Calculated properties

We ran HISS on ordered Cd0.5Zn0.5Se (No. 186) and found that its calculated band gap is 2.11 eV. In the lab, Cd0.5Zn0.5Se (alloy, F-43m) shows a band gap of 2.1 eV (experimental value quoted from Adachi's 2009 compilation). When SrRhGa6 (P4/mmm) is calculated with WC, the density of states within about 0.2 eV of the Fermi level is 0.323 states/eV per atom. We ran MACE-MPA-0 (machine-learned potential) on TaW3 (P2/m) and found that its shear modulus (Hill average) is 128.5 GPa, its Young's modulus (Hill average) is 342.0 GPa, its Poisson's ratio (Hill average) is 0.331, its longitudinal speed of sound in a polycrystal is 5.255 km/s, its transverse speed of sound in a polycrystal is 2.644 km/s and its elastic Debye temperature is 346.5 K. We ran HSE06 hybrid DFT on TaNbInC (P-6m2) and found that its elastic constant C33 is 312.6 GPa, its elastic constant C44 is 125.4 GPa, its Poisson's ratio (Hill average) is 0.237, its longitudinal speed of sound in a polycrystal is 5.655 km/s, its transverse speed of sound in a polycrystal is 3.318 km/s and its elastic Debye temperature is 438.9 K. We ran DD-r2SCANH on Ga3AlN4 (P-43m) (+2.4% biaxial strain in the (001) plane) and found that its calculated band gap is 3.77 eV. As measured, Ga3AlN4 (alloy, P63mc) has a band gap of 3.95 eV (film, 106 nm, 300 K, spectroscopic ellipsometry). When SrCaPt3Zn (No. 160) (under uniaxial strain of -1.5% in the [1-100] direction) is calculated with r2SCAN meta-GGA, the lattice constant a is 5.567 Å, the lattice constant c is 12.61 Å, the density is 11.35 g/cm³, the mean distance to the nearest neighbour is 2.787 Å, the shortest distance from Sr to its first shell of neighbours is 3.093 Å and the longest distance from Sr to its first shell of neighbours is 3.407 Å. We ran rMS-RPBEl on CaPbF4 (No. 123) and found that its calculated band gap is 4.84 eV. When LaPdSi (No. 187) (under uniaxial strain of -1.2% in the [1-100] direction) is calculated with r2SCAN-L, the calculated band gap is 0.00 eV.